Calculated properties

| formula | symmetry | case | method | remark | result | lab value |
|---|---|---|---|---|---|---|
| Sr2ScAg3 | P4/mmm | - | r2SCAN | - | out-of-plane (c-axis) ρλ product 19.48 10⁻¹⁶ Ω m² | - |
| orthorhombic MgSbAs | I2_12_12_1 | - | optB86b-vdW | - | E_form -0.3 eV atom⁻¹ | - |
| rhombohedral CsRbHCl | R3m | - | PET-OMat-S (machine-learned potential) | - | elastic modulus C44 8.13 GPa; Poisson's ratio νH in the Hill approximation 0.260; longitudinal wave velocity of the polycrystalline aggregate 2.538 km s⁻¹; polycrystalline transverse sound velocity 1.445 km s⁻¹; ΘD (elastic) 144.9 K | - |
| tetragonal SrFeRhP2 | I-4m2 | - | MACE-MPA-0 (machine-learned potential) | - | lowest optical phonon frequency at Γ (imaginary shown as negative) 102.6 1/cm | - |
| trigonal ScIn2N3 | P-3m1 | - | SOGGA | - | electron effective mass m* 0.16 m0 | - |
| triclinic PtS2Cl6 | P-1 | - | HSE06+D3(BJ) | - | calculated minimum direct band gap 3.161 eV | - |
| monoclinic NaAlSe2 | C2 | - | PBEsol | - | lowest optical phonon frequency at Γ (imaginary shown as negative) 50.08 1/cm; mean high-frequency relative permittivity 3.029; n_avg (long-wavelength limit, mean over directions) 1.740 | - |
| L1₂-ordered Pt3Ag | - | uniaxial [001] strain of +1.6%, laterally clamped | rVV10 | without LO-TO splitting | highest phonon wavenumber at q = 0 (without LO–TO splitting) 182 1/cm | - |
| rhombohedral ordered In0.5Ga0.5N | R-3m | - | PBEsol | without LO-TO splitting | highest phonon wavenumber at q = 0 (without LO–TO splitting) 565 1/cm | - |
| orthorhombic LaCo2PtAl2 | Cccm | - | PET-OMat-S (machine-learned potential) | - | GH 66.87 GPa; modulus of elasticity (Hill average) 170.5 GPa; highest zone-center phonon frequency of the computed cell 393.5 1/cm; Poisson's ratio νH in the Hill approximation 0.275; longitudinal wave velocity of the polycrystalline aggregate 5.048 km s⁻¹; polycrystalline transverse sound velocity 2.813 km s⁻¹ | - |
| BaTe | Pm-3m | -1% biaxial strain in the (001) plane | r2SCAN | - | volumetric mass density 5.868 g/cm^3; mean NN distance 3.652 Å; shortest Te–X distance (X in the first shell) 3.652 Å; d_max from Te to its first coordination shell 3.652 Å; strain perpendicular to the (001) plane 0.218 % | unstrained BaTe (phase not stated): density 5.13 g/cm³ (cubic) |
| monoclinic tin(IV) oxide | P2_1 | - | PBEsol | - | volume 22 A^3/atom | SnO2 (P42/mnm): volume 11.92 Å³/atom (diffraction) |